Q: What does DFT-PBEsol give for a neutral W monovacancy (VW) (site 2 of 7) in monoclinic TaW7N8 (No. 6) (calculated in a cell of 32 atoms)?
A: The DOS near E_F (about ±0.4 eV) is 0.392 states/eV per atom.

Q: What does DFT-PBE give for vanadium substituting for Nb in tetragonal NbO2 (No. 88) (on 1 of 8 sublattice sites)?
A: The unit-cell parameter a is 9.693 Å, the lattice constant c is 6.031 Å, the mean dopant–neighbour distance over the 6 closest atoms is 2.064 Å and the relative change in mean atomic volume is -0.607 %.

Task: estimate the DFT (LDA) result for Sc3In2AlN6 (C2/m).
Answer: calculated maximum gap around the Fermi energy 1.543 eV and calculated E_LUMO − E_HOMO 1.543 eV

Q: What does optB88-vdW+U give for orthorhombic HfNb2TiO8 (No. 35)?
A: The DOS near E_F (about ±0.4 eV) is 0.307 states/eV per atom, the spin polarisation near the Fermi level is 53.40 % and the highest spin magnetic moment among all atomic sites is 0.972 μB.

Task: estimate the DFT-r2SCAN result for a (10-10)-oriented surface of trigonal Mg3Zn2CdTe6 (No. 157) (t_film = 6.7 Å).
Answer: VBM depth below vacuum 5.92 eV

Task: estimate the DFT-PBE result for cubic Sr2LaIn (No. 225).
Answer: average volume per atom 38.3 Å^3/atom

Task: estimate the DFT (LDA) result for a (100)-oriented surface of orthorhombic MgCd3HgTe5 (No. 44) (t_film = 4.7 Å).
Answer: conduction band minimum below the vacuum level 3.66 eV

Task: estimate the DFT-r2SCAN result for a (010)-oriented surface of orthorhombic LiCaN (No. 62) (t_film = 5.4 Å).
Answer: conduction band minimum below the vacuum level 2.46 eV

Task: estimate the MACE-MPA-0+D3(BJ) (machine-learned potential) result for t-HfO2.
Answer: average volume per atom 11.0 Å^3/atom
Measurements on HfO2 (P21/c) find a volume of 11.53 Å³/atom (diffraction).

Q: What does DFT-PBE give for a (110)-oriented surface of orthorhombic PdNiZn2 (No. 47) (t_film = 8.6 Å)?
A: The calculated E_g is 0.00 eV.

Task: estimate the DFT (LDA) result for a sheet of trigonal Ga2TeSe (No. 164) (1 layer thick) (remark: doubtful).
Answer: conduction band minimum below the vacuum level 4.41 eV

Task: estimate the DFT-r2SCAN result for a (11-20)-oriented surface of trigonal CoNiAs2 (No. 164) (t_film = 7.2 Å).
Answer: calculated E_g 0.00 eV

Task: estimate the DFT-PBE result for a neutral Si monovacancy (VSi) (next to 4 Co) in trigonal Co2NiSi6 (No. 164) (36 atoms per supercell, pure elements as reference).
Answer: formation energy 2.32 eV

Q: What does Stillinger-Weber (force field) give for trigonal Cd2HgZn3Se3Te3 (No. 157)?
A: The arithmetic mean of the Voigt and Reuss shear moduli is 22.61 GPa, the E_VRH is 59.73 GPa, the highest Γ-point phonon frequency of the simulation cell is 302.9 cm⁻¹, the alloy formation enthalpy from the P3m1 parent compounds HgZnSeTe and CdZnSeTe is 0.151 meV/atom, the Voigt-Reuss-Hill Poisson ratio ν_VRH is 0.321 and the polycrystalline P-wave velocity is 3.725 km/s.

Q: What does GFN1-xTB (tight binding) give for orthorhombic CSi7 (No. 38)?
A: The DOS near E_F (about ±0.4 eV) is 0.179 states/eV per atom.

Q: What does HSE06@PBE give for a neutral F interstitial in KAuF4 (I4/mcm) (24-atom cell) (remark: doubtful)?
A: The calculated maximum gap around the Fermi energy is 2.295 eV.

Q: What does PET-MAD-S 1.6 (machine-learned potential) give for neutral interstitial Hf (Hf_{i}) in trigonal Hf2SSe2Te (No. 156) (24 atoms per supercell, pure elements as reference) (remark: doubtful: it includes the strain energy of another functional's geometry)?
A: The formation energy is -0.87 eV.

Task: estimate the DFT-PBE result for a neutral Al vacancy (11-fold site) in CoAuAl3 (P3m1) (30-atom cell).
Answer: DOS near E_F (about ±0.4 eV) 0.376 states/eV per atom

Task: estimate the r2SCAN+SOC result for the (100) surface of Na2Au (I4/mcm) (7.4 Å film).
Answer: work function φ 2.52 eV

Task: estimate the DFT-PBE result for a (010)-oriented surface of orthorhombic NaLiO8Cl2 (No. 38) (t_film = 6.8 Å).
Answer: average nearest-neighbor distance 1.576 Å, film thickness t from the outermost nuclear positions 5.827 Å and minimum nearest-neighbour distance 1.430 Å

Q: What does MACE-MPA-0+D3(BJ) (machine-learned potential) give for monoclinic Bi3Sb3Se4Te5 (No. 8) (remark: without LO-TO splitting)?
A: The ω_max(Γ) is 180 cm⁻¹.

Task: estimate the PBE0@PBE result for a (110)-oriented surface of tetragonal InAlN2 (No. 122) (t_film = 6.7 Å).
Answer: calculated smallest valence-to-conduction band gap at the same k-point 3.015 eV
Experiment gives Al0.5In0.5N (alloy, wurtzite, P63mc) an optical gap of 2.56 eV (film, sputtered on sapphire, degenerate n-type 10^20-10^21 cm-3, Burstein-Moss shifted).

Q: What does DFT-r2SCAN give for cubic Ta3WC4 (No. 221)?
A: The highest Γ-point phonon frequency of the simulation cell is 625.9 cm⁻¹.

Task: estimate the DFT-r2SCAN result for Fe substituting for Al (FeAl) (7-fold site) in trigonal EuGaAl2As (No. 156) (on 1 of 12 sublattice sites).
Answer: total spin moment per cell 45.49 μB and highest spin magnetic moment among all atomic sites 6.808 μB

Q: What does DFT-PBEsol give for orthorhombic Co2Ge (No. 62)?
A: The DOS near E_F (about ±0.4 eV) is 1.062 states/eV per atom, the spin polarisation near the Fermi level is -17.34 % and the highest spin magnetic moment among all atomic sites is 0.534 μB.

Task: estimate the DFT-HSE06 result for In3P2As (Pmm2).
Answer: calculated maximum gap around the Fermi energy 1.027 eV and calculated E_LUMO − E_HOMO 1.027 eV

Task: estimate the DFT-PBEsol result for a (0001)-oriented surface of dhcp Au (t_film = 7.2 Å).
Answer: surface energy γ 0.99 J m⁻²
Experimentally, Au (Fm-3m) has a mean surface energy of 1.4 J/m² (solid-vapor).

Q: What does DFT-r2SCAN give for Mg substituting for Ga (MgGa) in rhombohedral GaAlNP (No. 160) (14.3% Mg doping)?
A: The unit-cell parameter a is 3.430 Å, the lattice constant c is 17.77 Å, the average distance from the impurity site to its closest neighbour is 1.992 Å and the relative change in mean atomic volume is -0.284 %.

Q: What does DFT-PBEsol give for N substituting for S in LaSO (Cmce) (25% N) (remark: doubtful: the moment doesn't fit the electron count, so bands are partly filled on this k-mesh)?
A: The total spin moment per cell is 0.900 μB and the highest spin magnetic moment among all atomic sites is 0.297 μB.

Task: estimate the DFT (LDA) result for a (100)-oriented surface of orthorhombic B3N2P (No. 44) (t_film = 5.5 Å).
Answer: surface energy γ 1.46 J m⁻²

Q: What does HSE06@PBE give for a (10-10)-oriented surface of rhombohedral NaInO2 (No. 166) (t_film = 5.7 Å)?
A: The VBM depth below vacuum is 7.07 eV.

Q: What does DFT (LDA) give for a neutral Pd monovacancy (VPd) in cubic MnPd (No. 221) (calculated in a cell of 32 atoms)?
A: The mean radial displacement of the defect's first coordination shell (positive outward) is -0.148 Å and the maximum displacement of a host atom from its unrelaxed position is 0.148 Å.